DFT results

PBE+D3 gives rubidium hexafluoroarsenate (RbAsF6) (R-3) (remark: doubtful: this method may have relaxed the cell to another structure than the given one) a hole mass (harmonic mean over directions) of 4.243 m_e.
DFT (PBE) predicts that Al8Cu2PtRu (C2) (-0.5% (001) biaxial strain) has a longest distance from Cu to its first shell of neighbours of 2.618 Å and a strain normal to the (001) plane of 0.651 %.
DFT (PBEsol) predicts that SbZn3 (Pm-3m) has a density of 7.364 g/cm³, a mean distance to the nearest neighbour of 2.937 Å, a lattice constant a of 4.154 Å and a mean distance from the Sb site to its 12 nearest neighbours of 2.937 Å.
PET-OMAD-S (machine-learned potential) gives Al2BaSi2 (Pnma) ((001) biaxial strain, ε_∥ = -2.25%, ε_⊥ = 0) an energy relative to the unstrained cell of 9.660 meV/atom and a mean in-plane stress, positive in tension of -3.180 GPa.
r2SCAN meta-GGA predicts that Al3CuCo (I4mm) has a density of states within about 0.2 eV of the Fermi level of 0.367 states/eV per atom.
Experiment gives GaAs (F-43m) a volume of 22.59 Å³/atom (diffraction). DFT (PBE) predicts that gallium(III) arsenide (GaAs) (P63/mmc) has a volume of 19.8 Å³ per atom.
r2SCAN meta-GGA predicts that delta′-dititanium nitride (-0.5% (100) biaxial strain) has a theoretical band gap of 0.00 eV.
revPBE+D3(BJ) gives ordered GaP0.4As0.6 (R3m) (remark: doubtful: it includes the strain energy of another functional's geometry) an energy of formation of -0.31 eV per atom.
PBE+D3(BJ) gives Cd2SbCl (R3m) (remark: without LO-TO splitting) a top optical phonon of 179 cm⁻¹.
DFT (PBEsol) gives wurtzite gallium antimonide (P63mc) (shear strain of +3.38% between the [1-100] and [11-20] directions) a lowest optical phonon at the zone centre (negative if imaginary) of 35.86 cm⁻¹.
DFT (PBEsol) gives ordered Sc0.25Ga0.25Al0.5N (P-42m) (-0.8% (001) biaxial strain) a strain normal to the (001) plane of 0.970 %.
DFT (PBE) predicts that cotunnite hafnia ((010) biaxial strain, ε_∥ = +2%, ε_⊥ = 0) has a mean distance to the nearest neighbour of 2.162 Å, a shortest distance from Hf to its first shell of neighbours of 2.160 Å and a longest distance from Hf to its first shell of neighbours of 2.265 Å.
r2SCAN+rVV10 gives Mg4HfN4 (P-43m) a theoretical smallest direct gap of 3.354 eV.
MACE-MPA-0 (machine-learned potential) gives zinc(II) selenide (ZnSe) (-1.5% (001) biaxial strain) an energy relative to the unstrained cell of 2.380 meV/atom and a mean in-plane stress, positive in tension of -1.083 GPa.
DFT (PBEsol) gives Al2Ga3ScP6 (P3m1) a density of 3.245 g/cm³, a mean distance to the nearest neighbour of 2.377 Å, a lattice constant a of 3.874 Å, a lattice constant c of 19.44 Å and a mean distance from the P site to its 4 nearest neighbours of 2.394 Å.
DFT (PBE) gives Ti2NbSr3O9 (P4/mmm) (-3% (001) biaxial strain) (remark: doubtful) a density of states within about 0.4 eV of the Fermi level of 0.176 states/eV per atom.